First-principles data

## Ru3WMo4 [I4/mmm]
hybrid DFT (HSE06) results
remark: doubtful: it includes the strain energy of another functional's geometry
heat of formation: 0.3 eV/atom

## Al2CaP2 [R-3m]
SevenNet-0 (machine-learned potential) results
remark: without LO-TO splitting
highest Γ-point phonon frequency: 372 1/cm

## Al7AgCa2 [P-4m2]
PET-MAD-S 1.6 (machine-learned potential) results
remark: without LO-TO splitting
highest Γ-point phonon frequency: 398 1/cm

## AlBN2 [R3m]
DFT (PBEsol) results
calculated smallest valence-to-conduction band gap at the same k-point: 3.836 eV

## LaLiS2 [I41/amd]
DFT (PBEsol) results
hole effective mass (harmonic mean over directions): 0.872 m₀
Hill shear modulus: 23.07 GPa
Hill-averaged Young's modulus: 59.48 GPa
elastic constant C11: 118.6 GPa
elastic constant C12: 51.42 GPa

## Pt3IrSi8 [Pm-3m]
hybrid DFT (HSE06) results
bulk modulus K: 185 GPa

## Mo3Nb5 [P4/mmm], 3 GPa
hybrid DFT (HSE06) results
remark: without LO-TO splitting
highest Γ-point phonon frequency: 263 1/cm

## indium orthoniobate [Pnc2], +2.4% biaxial strain in (001), no Poisson relaxation
r2SCAN+D3(BJ) results
remark: without LO-TO splitting
highest Γ-point phonon frequency: 808 1/cm
experiment: unstrained InNbO4 (P2/c): highest zone-centre phonon = 817 cm⁻¹ (powder, Raman spectroscopy)